Computed values

tetragonal ordered YTa₀.₅Nb₀.₅O₄ (#115), 2/2 SL by GGA-PBE (remark: doubtful: it includes the strain energy of another functional's geometry) => heat of formation -3.15 eV atom⁻¹
tetragonal O₂SnZn (#99), 3/3 SL by LDA => heat of formation -1.42 eV atom⁻¹
triclinic ordered Mg₀.₅Zn₀.₅SiS₃ (#1), 1/1 SL by PET-OMAD-S+D3(BJ) (machine-learned potential) => heat of formation -0.89 eV atom⁻¹
orthorhombic CNbTaTe (#44) by GGA-PBE => heat of formation 0.00 eV atom⁻¹
trigonal HfSSe (#156) by PBE+D3(BJ) => heat of formation -1.52 eV atom⁻¹
ordered In₀.₅Ga₀.₅S, 2D form by PET-OMAD-S+D3(BJ) (machine-learned potential) => heat of formation -0.55 eV atom⁻¹
Pt2GeSi (Pmn21) by PW91 => heat of formation -0.52 eV atom⁻¹
trigonal ordered Cd₀.₅Mg₀.₂₅Zn₀.₂₅S₀.₅Se₀.₅ (#156), 3/3 SL by MACE-MPA-0 (machine-learned potential) => heat of formation -0.83 eV atom⁻¹
orthorhombic AlCuMoNi (#47) by LDA (remark: doubtful: it includes the strain energy of another functional's geometry) => heat of formation -0.05 eV atom⁻¹
trigonal ordered Mo₀.₅W₀.₅N (#156), 2/2 SL by GGA-PBE (remark: doubtful: it includes the strain energy of another functional's geometry) => heat of formation -0.30 eV atom⁻¹
trigonal MoSSe₂TeV (#156), 2/2 SL by LDA (remark: doubtful: it includes the strain energy of another functional's geometry) => heat of formation -0.68 eV atom⁻¹
monoclinic hafnium tetrachloride (HfCl₄) (#13) by r2SCAN+D3(BJ) => heat of formation -2.16 eV atom⁻¹ [measured: formation enthalpy -237 kcal/mol (298 K)]
triclinic AsBa₂Br₂P (#1), 3/3 SL by GGA-PBEsol => heat of formation -1.01 eV atom⁻¹
trigonal ordered SnS₁.₅Se₀.₅ (#156) by PET-MAD-S 1.6+D3(BJ) (machine-learned potential) => heat of formation -0.55 eV atom⁻¹
orthorhombic ordered TaTiSi₁.₅Ge₀.₅ (#47), 1/1 SL by GGA-PBEsol => heat of formation -0.44 eV atom⁻¹
TiTaNbC3 (P3m1) by GGA-PBEsol => heat of formation -0.78 eV atom⁻¹
monoclinic AsGePPb (#8) by revPBE+D3(BJ) (remark: doubtful) => heat of formation 0.06 eV atom⁻¹
C15 HfCo2 (Fd-3m) by optB88-vdW (remark: doubtful: it includes the strain energy of another functional's geometry) => heat of formation -0.40 eV atom⁻¹ [measured: formation enthalpy -118.2 kJ/mol (298 K, direct synthesis calorimetry)]
HfZrCN (P3m1) by r²SCAN => heat of formation -1.42 eV atom⁻¹
orthorhombic AgLi₂Mg (#47), 3/3 SL by SevenNet-0 (machine-learned potential) => heat of formation -0.14 eV atom⁻¹
tetragonal Al₂GaInN₆Sc₂ (#99), 2/2 SL by GGA-PBEsol => heat of formation -1.04 eV atom⁻¹
AuCuSn (I4/mmm) by LAK (remark: doubtful: it includes the strain energy of another functional's geometry) => heat of formation 0.04 eV atom⁻¹
hexagonal CoRu₂W (#187) by LDA => heat of formation 0.16 eV atom⁻¹
trigonal MnNiSTe (#156) by SevenNet-l3i5 (machine-learned potential) (remark: doubtful: it relaxed to a cell whose proportions differ from the given one's by over 8%) => heat of formation -0.20 eV atom⁻¹